Simulation summary

tetragonal LiYO2 (I41/amd) was studied in HSE06+BSE, where its BSE refractive index at 589 nm equals 1.976.
Within HSE06+BSE, NbAlPb2O6 (Fm-3m) (under uniaxial strain of +2.4% in the [110] direction) is found to have a BSE refractive index at 589 nm of 2.645.
Within evGW+BSE, Tl3RbI4 (Cmmm) is found to have a BSE refractive index at 589 nm of 2.209.
AlGa2N3 (F222) was studied in HSE06+BSE, where its BSE refractive index at 589 nm equals 2.325.
When Lu2O3 (Ia-3) is measured, the refractive index is 1.9349 (at 589 nm). A-type Lu2O3 (P-3m1) was studied in HSE06+BSE, where its BSE refractive index at 589 nm equals 2.178.
Within HSE06+BSE, TaSn2Sc3Ca3O14 (P321) is found to have a BSE refractive index at 589 nm of 2.030.
Within G0W0+BSE, HfAg2Cs2S4 (C222) is found to have a BSE refractive index at 589 nm of 2.235.
In the lab, unstrained Al2ZnO4 (Fd-3m) shows a refractive index of 1.805 (at 589 nm). Within G0W0+BSE, Al2ZnO4 spinel (Fd-3m) (ε_biax = +3.6% in the (111) plane, all other strains zero) is found to have a BSE refractive index at 589 nm of 1.818.